Calculated properties

DFT (PBEsol) run on Al3As2Sb (Imm2, No. 44), -1% isotropic strain within the (001) plane finished: length of lattice vector a = 4.092 Å, lattice parameter b = 12.27 Å, unit-cell edge length c = 5.893 Å, mass density = 3.958 g cm⁻³, mean distance to the closest neighbouring atom = 2.485 Å, distance from arsenic to the closest atom in its first coordination shell = 2.457 Å
DFT (PBEsol) run on Y2HfGeO7 (Cm, No. 8), [010] axis strained uniaxially by -0.8% finished: length of lattice vector a = 6.870 Å, lattice parameter b = 9.185 Å, unit-cell edge length c = 5.280 Å, mass density = 5.491 g cm⁻³, mean distance to the closest neighbouring atom = 1.907 Å, distance from germanium to the closest atom in its first coordination shell = 1.749 Å
DFT-LDA run on Co3Cu2 (Immm, No. 71), [100] axis strained uniaxially by -1.6% finished: length of lattice vector a = 2.396 Å, lattice parameter b = 3.551 Å, unit-cell edge length c = 12.11 Å, mass density = 9.794 g cm⁻³, mean distance to the closest neighbouring atom = 2.396 Å, distance from copper to the closest atom in its first coordination shell = 2.396 Å
DFT (PBE) run on zinc-blende InP (F-43m, No. 216) finished: length of lattice vector a = 5.954 Å, mass density = 4.587 g cm⁻³, mean distance to the closest neighbouring atom = 2.578 Å, distance from phosphorus to the closest atom in its first coordination shell = 2.578 Å, largest P–ligand distance in the first coordination shell = 2.578 Å; vs measured: a = 5.869 Å (cubic), density 4.79 g/cm³ (cubic)
DFT-LDA run on ZrGe2SiO8 (Cmm2, No. 35) finished: length of lattice vector a = 6.201 Å, lattice parameter b = 6.358 Å, unit-cell edge length c = 5.844 Å, mass density = 5.659 g cm⁻³, mean distance to the closest neighbouring atom = 1.837 Å
DFT-LDA run on AlIn3P4 (P-43m, No. 215) finished: length of lattice vector a = 5.729 Å, mass density = 4.374 g cm⁻³, mean distance to the closest neighbouring atom = 2.429 Å
DFT (PBEsol) run on HfN (P63/mmc, No. 194) finished: length of lattice vector a = 3.130 Å, unit-cell edge length c = 5.403 Å, mass density = 13.95 g cm⁻³, mean distance to the closest neighbouring atom = 2.256 Å, distance from hafnium to the closest atom in its first coordination shell = 2.256 Å, largest Hf–ligand distance in the first coordination shell = 2.256 Å; vs measured: HfN (Fm-3m): density 14 g/cm³ (theoretical density)
DFT (PBEsol) run on GeSiO4 (Pc), +0.5% uniaxial strain along [010] finished: length of lattice vector a = 5.032 Å, lattice parameter b = 7.095 Å, unit-cell edge length c = 5.147 Å, mass density = 2.977 g cm⁻³, mean distance to the closest neighbouring atom = 1.666 Å, distance from oxygen to the closest atom in its first coordination shell = 1.619 Å
DFT (PBE) run on Mn6Pt5Cu (Pmmm) finished: length of lattice vector a = 2.913 Å, lattice parameter b = 6.949 Å, unit-cell edge length c = 8.766 Å, mass density = 12.81 g cm⁻³, mean distance to the closest neighbouring atom = 2.682 Å, distance from platinum to the closest atom in its first coordination shell = 2.673 Å
r2SCAN meta-GGA run on TiTa2NbO8 (Immm, No. 71) finished: length of lattice vector a = 5.915 Å, lattice parameter b = 6.802 Å, unit-cell edge length c = 6.869 Å, mass density = 7.579 g cm⁻³, mean distance to the closest neighbouring atom = 2.009 Å, distance from niobium to the closest atom in its first coordination shell = 2.025 Å
DFT (PBEsol) run on RuVO4 (Cmmm, No. 65), -0.5% isotropic strain within the (001) plane finished: length of lattice vector a = 6.488 Å, lattice parameter b = 6.588 Å, unit-cell edge length c = 2.763 Å, mass density = 6.076 g cm⁻³, mean distance to the closest neighbouring atom = 1.896 Å, distance from vanadium to the closest atom in its first coordination shell = 1.880 Å
DFT (PBE) run on PrNiGe3 (Cmmm, No. 65) finished: length of lattice vector a = 4.169 Å, lattice parameter b = 21.98 Å, unit-cell edge length c = 4.207 Å
PBE+U run on V9CrO15F5 (Amm2, No. 38) finished: length of lattice vector a = 15.23 Å, lattice parameter b = 6.386 Å, unit-cell edge length c = 6.776 Å
DFT (PBE) run on cubic Ba2BiTaO6 (Fm-3m) finished: length of lattice vector a = 8.678 Å, mass density = 7.729 g cm⁻³, mean distance to the closest neighbouring atom = 2.250 Å, distance from oxygen to the closest atom in its first coordination shell = 2.003 Å, largest O–ligand distance in the first coordination shell = 2.003 Å
DFT (PBEsol) run on LaMnSi2 (Cmcm, No. 63), -2% isotropic strain within the (100) plane finished: length of lattice vector a = 4.182 Å, lattice parameter b = 17.16 Å, unit-cell edge length c = 3.912 Å, mass density = 5.913 g cm⁻³, mean distance to the closest neighbouring atom = 2.511 Å, distance from lanthanum to the closest atom in its first coordination shell = 3.077 Å; vs measured: LaMnSi2 (Cmcm): a = 4.191, b = 17.68, c = 4.073 Å (293 K, diffraction, on the paper's own axes)
DFT (PBEsol) run on LaFeO3 (R-3c, No. 167), FM finished: length of lattice vector a = 5.442 Å, unit-cell edge length c = 13.09 Å, mass density = 7.204 g cm⁻³, mean distance to the closest neighbouring atom = 2.035 Å; vs measured: LaFeO3 (orthorhombic perovskite, Pbnm, Pnma): density 6.705 g/cm³ (powder, XRD Rietveld refinement)
r²SCAN+D3(BJ) run on AuAsF4 (Cmmm, No. 65) (remark: doubtful) finished: length of lattice vector a = 7.767 Å
PBE+D3(BJ) run on TiW2MoS8 (P3m1, No. 156), [11-20] axis strained uniaxially by +1.5% finished: length of lattice vector a = 3.185 Å, unit-cell edge length c = 23.94 Å, mass density = 6.006 g cm⁻³, mean distance to the closest neighbouring atom = 2.403 Å, distance from tungsten to the closest atom in its first coordination shell = 2.407 Å, largest W–ligand distance in the first coordination shell = 2.421 Å
DFT (PBE) run on ZrCuSi2 (P4/nmm), -1% biaxial strain in the (001) plane finished: length of lattice vector a = 3.673 Å, unit-cell edge length c = 9.170 Å, mass density = 5.664 g cm⁻³, mean distance to the closest neighbouring atom = 2.540 Å, distance from zirconium to the closest atom in its first coordination shell = 2.742 Å, largest Zr–ligand distance in the first coordination shell = 3.056 Å
DFT (PBE) run on ZrAlB4 (Pmmm, No. 47), -1% isotropic strain within the (001) plane finished: length of lattice vector a = 3.081 Å, lattice parameter b = 3.389 Å, unit-cell edge length c = 5.343 Å, mass density = 4.805 g cm⁻³, mean distance to the closest neighbouring atom = 1.983 Å, distance from zirconium to the closest atom in its first coordination shell = 2.472 Å
DFT (PBE) run on Bi4S3Se3, sheet finished: length of lattice vector a = 4.116 Å, lattice parameter b = 7.134 Å, mean distance to the closest neighbouring atom = 2.832 Å, geometric thickness (center to center of the outermost atoms) = 6.967 Å
DFT (PBE) run on CdZnO2 (P3m1) finished: length of lattice vector a = 3.438 Å, unit-cell edge length c = 17.00 Å, mass density = 6.004 g cm⁻³, mean distance to the closest neighbouring atom = 2.071 Å
DFT (PBE) run on rutile MgF2 (P42/mnm), -1% biaxial strain in the (001) plane finished: length of lattice vector a = 4.637 Å, unit-cell edge length c = 3.104 Å, mass density = 3.100 g cm⁻³, mean distance to the closest neighbouring atom = 1.990 Å, distance from magnesium to the closest atom in its first coordination shell = 1.990 Å, largest Mg–ligand distance in the first coordination shell = 2.017 Å; vs measured: unstrained MgF2 (sellaite, P42/mnm): density 3.15 g/cm³ (given as specific gravity); unstrained MgF2 (tP6, P42/mnm): a = 4.62 Å
DFT (PBEsol) run on InGaAlSb3 (Imm2, No. 44) finished: length of lattice vector a = 4.430 Å, lattice parameter b = 4.437 Å, unit-cell edge length c = 18.78 Å, mass density = 5.190 g cm⁻³, mean distance to the closest neighbouring atom = 2.692 Å, distance from aluminum to the closest atom in its first coordination shell = 2.675 Å
DFT (PBEsol) run on ZnB2CSi (Pmn21, No. 31), pressurized to 1.5 GPa finished: length of lattice vector a = 2.788 Å, lattice parameter b = 10.48 Å, unit-cell edge length c = 4.119 Å, mass density = 3.506 g cm⁻³, mean distance to the closest neighbouring atom = 1.838 Å, distance from boron to the closest atom in its first coordination shell = 1.572 Å
DFT (PBEsol) run on BaCaNb2O6 (P4/mmm) finished: length of lattice vector a = 4.033 Å, unit-cell edge length c = 8.055 Å, mass density = 5.821 g cm⁻³, mean distance to the closest neighbouring atom = 2.166 Å, distance from calcium to the closest atom in its first coordination shell = 2.788 Å, largest Ca–ligand distance in the first coordination shell = 2.852 Å
PBE+D3(BJ) run on MoSSe (P-6m2, No. 187), +3.6% isotropic strain within the (0001) plane finished: length of lattice vector a = 3.325 Å, unit-cell edge length c = 12.23 Å, mass density = 5.872 g cm⁻³, mean distance to the closest neighbouring atom = 2.490 Å, distance from molybdenum to the closest atom in its first coordination shell = 2.444 Å, largest Mo–ligand distance in the first coordination shell = 2.536 Å
DFT (PBE) run on InGa3O6 (Cm, No. 8), [001] axis strained uniaxially by +1.6% finished: length of lattice vector a = 12.71 Å, lattice parameter b = 3.176 Å, unit-cell edge length c = 6.106 Å, mass density = 5.820 g cm⁻³, mean distance to the closest neighbouring atom = 1.916 Å, distance from oxygen to the closest atom in its first coordination shell = 1.851 Å
DFT (PBE) run on ScGa2AlO6 (Cm, No. 8), pressurized to 5 GPa finished: length of lattice vector a = 11.18 Å, lattice parameter b = 3.022 Å, unit-cell edge length c = 6.397 Å, mass density = 4.910 g cm⁻³, mean distance to the closest neighbouring atom = 1.902 Å, distance from gallium to the closest atom in its first coordination shell = 1.836 Å
DFT (PBEsol) run on In2AlPSb2 (Imm2, No. 44) finished: length of lattice vector a = 4.339 Å, lattice parameter b = 4.387 Å, unit-cell edge length c = 18.50 Å, mass density = 5.008 g cm⁻³, mean distance to the closest neighbouring atom = 2.625 Å
PBE+D3(BJ) run on ZrCl4 (P2/c, No. 13), [100] axis strained uniaxially by -1.2% finished: length of lattice vector a = 6.249 Å, lattice parameter b = 7.438 Å, unit-cell edge length c = 6.199 Å, mass density = 2.823 g cm⁻³, mean distance to the closest neighbouring atom = 2.394 Å, distance from zirconium to the closest atom in its first coordination shell = 2.325 Å; vs measured: ZrCl4 (P2/c): a = 6.361, b = 7.407, c = 6.256 Å (X-ray diffraction, on the paper's own axes); unstrained ZrCl4 (P2/c): density 2.8 g/cm³ (298 K)
DFT (PBEsol) run on InGa2P3 (Imm2, No. 44) finished: length of lattice vector a = 3.936 Å, lattice parameter b = 11.83 Å, unit-cell edge length c = 5.596 Å, mass density = 4.425 g cm⁻³, mean distance to the closest neighbouring atom = 2.381 Å